Calculated properties

We ran PET-OMAD-S (machine-learned potential) on cubic SrTiO3 (uniaxial [001] strain of -3%) and found that its volume is 11.6 Å³ per atom. When unstrained SrTiO3 (Pm-3m) is measured, the volume is 11.85 Å³/atom (diffraction).
When GeSi2N4 (space group R3m, #160) is calculated with r2SCAN, the mean electronic relative permittivity is 5.347.
We ran PET-OMat-S (machine-learned potential) on W3ReS8 (space group P-6m2, #187) (remark: doubtful: it includes the strain energy of another functional's geometry) and found that its formation energy is -0.66 eV per atom.
When η-AuSn4 (space group Ccce, #68) (ε_biax = -0.75% in the (010) plane) is calculated with r2SCAN, the density of states within about 0.2 eV of the Fermi level is 0.401 states/eV per atom, the energy relative to the unstrained cell is 0.887 meV/atom and the mean in-plane stress, positive in tension is -0.775 GPa.
We ran RPBE on Li2BiAsF12 (space group P-1, #2) and found that its theoretical smallest direct gap is 2.143 eV.
When SnTi2O6 (space group C222, #21) is calculated with PBEsol, the formation energy is -2.35 eV per atom.
When LiBe2SiGe (space group P4/nmm) (-1.5% biaxial strain in the (001) plane, other dimensions held) is calculated with PBE (remark: doubtful), the density of states within about 0.2 eV of the Fermi level is 0.205 states/eV per atom.
When Sr2HfRuO6 (space group I4/m, #87) (uniaxial [110] strain of -2.4%) is calculated with PBE, the net magnetic moment is 0.20 μB per atom.
When HfTi2VO8 (space group P2, #3) is calculated with PBE (remark: doubtful), the density of states within about 0.4 eV of the Fermi level is 0.251 states/eV per atom and the spin polarisation near the Fermi level is 93.46 %.
When a 2D slab of C (uniaxial strain of +1.5% in the sheet plane, transverse to the shortest primitive vector) is calculated with HSE06, the theoretical band gap is 0.00 eV.
We ran PBE+D3(BJ) on WMo3S8 (space group Imm2) and found that its volume is 17.3 Å³ per atom.
We ran r2SCAN on ordered In0.6Al0.4N (space group Imm2, #44) and found that its formation energy is -0.65 eV per atom.
We ran PBEsol on WMo2 (space group C2/m) (+2% biaxial strain in the (001) plane, other dimensions held) and found that its density of states within about 0.2 eV of the Fermi level is 0.557 states/eV per atom, its energy relative to the unstrained cell is 23.94 meV/atom and its mean in-plane stress, positive in tension is 12.14 GPa.
We ran PBEsol+U on BaPbTi2O6 (space group Amm2) (at 6 GPa) (remark: doubtful) and found that its hole mass (harmonic mean over directions) is 0.843 m_e.
We ran r2SCAN on CuPd2AuSn2 (space group P-3m1, #164) (at 7.5 GPa) and found that its volume is 16.3 Å³ per atom.
When TaVO5 (space group Cmmm, #65) is calculated with PET-OMAD-S (machine-learned potential), the volume is 17.1 Å³ per atom. Experiment gives TaVO5 (Pnma) a volume of 16.19 Å³/atom (diffraction).
We ran PBE on L12 HfIr3 (remark: doubtful) and found that its density of states within about 0.2 eV of the Fermi level is 0.721 states/eV per atom.
When In3GaAs3Bi (space group Amm2, #38) is calculated with MACE-MPA-0 (machine-learned potential), the bulk modulus is 42 GPa.
When Sc5N4P (space group R-3m, #166) (ε_biax = +3% in the (11-20) plane) is calculated with MACE-MPA-0 (machine-learned potential), the energy relative to the unstrained cell is 23.03 meV/atom and the mean in-plane stress, positive in tension is 9.138 GPa.
When Ti3Co3Ge2Si (space group P-6) (+1% biaxial strain in the (0001) plane) is calculated with PBE, the density of states within about 0.2 eV of the Fermi level is 0.835 states/eV per atom, the energy relative to the unstrained cell is 2.247 meV/atom and the mean in-plane stress, positive in tension is 2.457 GPa.
When Mg2GeHgO4 (space group R3m) is calculated with r2SCAN, the theoretical band gap is 0.00 eV.
When YScIn2N4 (space group Pmmm, #47) (ε = +3% along [001], all other strain components zero) is calculated with PBEsol, the energy relative to the unstrained cell is 11.28 meV/atom and the uniaxial stress, positive in tension is 9.526 GPa.
We ran HSE06@PBE on ordered AlP0.5As0.5 (space group Pm, #6) (ε = +1.6% along [010], all other strain components zero) and found that its theoretical smallest direct gap is 2.046 eV.
We ran r²SCAN+rVV10 on H2SeO4 (space group P212121) (remark: doubtful) and found that its hole mass (harmonic mean over directions) is 4.440 m_e.
When CuAu-ordered Al0.5Ga0.5As (space group P-4m2, #115) is calculated with LDA (remark: without LO-TO splitting), the highest zone-center phonon frequency is 374 cm⁻¹.
When ScYAl2O6 (space group R3, #146) is calculated with PBEsol (remark: doubtful), the mean electron effective mass is 3.02 electron masses.
We ran r2SCAN on bcc Fe (space group Im-3m) and found that its volume is 11.9 Å³ per atom. Experiment gives it a volume of 11.64 Å³/atom (10 K, diffraction).
When Tl2FBr (space group P4/mmm) is calculated with LDA, the volume is 27.8 Å³ per atom.
We ran PET-OMat-S (machine-learned potential) on Hg3Se2Te (space group P3m1) (remark: without LO-TO splitting) and found that its highest zone-center phonon frequency is 158 cm⁻¹.
We ran PBE on wurtzite ZnO (space group P63mc) (at 2 GPa) and found that its theoretical band gap is 0.81 eV. In experiments on ZnO (P63mc) at ambient pressure, the band gap is 3.3 eV (298 K).
When LiB (space group P63/mmc) (+4.5% shear strain between [0001] and [1-100]) is calculated with PBEsol, the mean distance to the nearest neighbour is 1.934 Å, the shortest distance from Li to its first shell of neighbours is 2.314 Å and the longest distance from Li to its first shell of neighbours is 2.314 Å.
We ran r²SCAN+D3(BJ) on Lu2Bi2AsCl (space group P3m1, #156) and found that its density of states within about 0.4 eV of the Fermi level is 0.591 states/eV per atom.